* CoCu₅Pt₂ (No. 139): EAM (force field) elastic constant C44 102.6 GPa, Poisson's ratio (Hill average) 0.399, longitudinal speed of sound in a polycrystal 3.853 km/s, transverse speed of sound in a polycrystal 1.579 km/s, elastic Debye temperature 232.8 K
* CCl₂F₃I (No. 64), +2.4% axial strain in the [001] direction: r2SCAN+D3(BJ)-ATM hole mass (harmonic mean over directions) 1.403 m_e, energy relative to the unstrained cell 0.352 meV/atom, uniaxial stress, positive in tension 0.233 GPa
* C6H12N2O4 (P-1): rMGGAC theoretical band gap 3.64 eV
* HfMoS₆Sn (No. 156): rVV10 volume 21.5 Å³/atom
* CF₄ phase II, P = 6 GPa: r2SCAN+D3(BJ) volume 9.6 Å³/atom; vs observed: CF4 (C2/c) at ambient pressure: volume = 13.28 Å³/atom (diffraction)
* B₃V (No. 166): PET-OMat-S (machine-learned potential) volume 7.9 Å³/atom
* Ru2CoNi2Al3 (R3m): LDA net magnetic moment 0.28 μB/atom
* As₄Ca₂In₂Sr (No. 1), ordered, space group P1: PET-OMAD-S (machine-learned potential) formation energy -0.80 eV/atom
* BaCdPd₂ (No. 59): LDA density of states within about 0.2 eV of the Fermi level 0.402 states/eV per atom
* Se₃Y₂ (No. 164), under +1.5% shear between [1-100] and [0001]: GW (G₀W₀@PBEsol) onset of strong absorption (10 per μm) 2.881 eV, reflectance at 589 nm 26.78 %, refractive index at 589 nm 3.145, extinction coefficient at 589 nm 0.000, refractive index at 193 nm 2.179, extinction coefficient at 193 nm 2.187
* InMn₂Rh₃ (No. 123): PBEsol+DMFT largest lasting moment of a d shell in the paramagnet 3.923 μB, largest instantaneous moment of a d shell 4.034 μB
* Ba2CoAu (R3m): LDA (remark: doubtful: it includes the strain energy of another functional's geometry) formation energy 0.04 eV/atom
* AgSnTlS3 (Cmcm), -1.6% biaxial strain in the (001) plane: HSE06 theoretical smallest direct gap 1.094 eV, median energy of the optical transitions 4.130 eV
* PbSi2 (P3m1): PET-MAD-S 1.6 (machine-learned potential) volume 26.7 Å³/atom
* CoIr₇Zn₄ (No. 5): PBEsol density 17.04 g/cm³, mean distance to the nearest neighbour 2.608 Å, lattice constant a 8.986 Å, lattice constant b 7.896 Å, lattice constant c 4.657 Å, β of the conventional cell 100.6 °
* B2 GaRh (No. 221): r2SCAN formation energy -0.72 eV/atom; vs observed: formation enthalpy = -146.4 kJ/mol (powder, high-temperature direct synthesis calorimetry)